Simulation summary

Compound; Space group; System; Theory; Remark; Result; experiment
Ag5BrCl4; I4/mmm; -; r2SCAN; -; hole mass (harmonic mean over directions) 0.557 m_e; -
cubic perovskite CaO3Zr; -; -; PW91; doubtful; hole mass (harmonic mean over directions) 1.295 m_e; -
InAlN2 (indium aluminum nitride); Cm; -; RPBE; -; hole mass (harmonic mean over directions) 0.356 m_e; -
NaAlTe2 (sodium aluminum telluride); I4/mcm; +4.5% uniaxial strain along [100]; PBE; -; "hole mass (harmonic mean over directions) 0.757 m_e; energy relative to the unstrained cell -0.173 meV/atom; uniaxial stress, positive in tension 0.018 GPa"; -
Al8As5P3; Pm; -3.6% uniaxial strain along [001]; MS2; -; hole mass (harmonic mean over directions) 0.330 m_e; -
cubic Br3CsPb; -; -; PBEsol; -; hole mass (harmonic mean over directions) 0.137 m_e; Br3CsPb (Pnma): hole mass 0.24 m_e (single crystal, angle-resolved photoelectron spectroscopy)
ZrF4 (zirconium fluoride); Ccce; at 6 GPa; r²SCAN+D3(BJ); doubtful; hole mass (harmonic mean over directions) 2.802 m_e; -
Ga3Al5As8 (gallium aluminum arsenide); P3m1; -2.4% biaxial strain in the (11-20) plane; LDA; -; "hole mass (harmonic mean over directions) 0.226 m_e; energy relative to the unstrained cell 12.55 meV/atom; mean in-plane stress, positive in tension -3.782 GPa"; -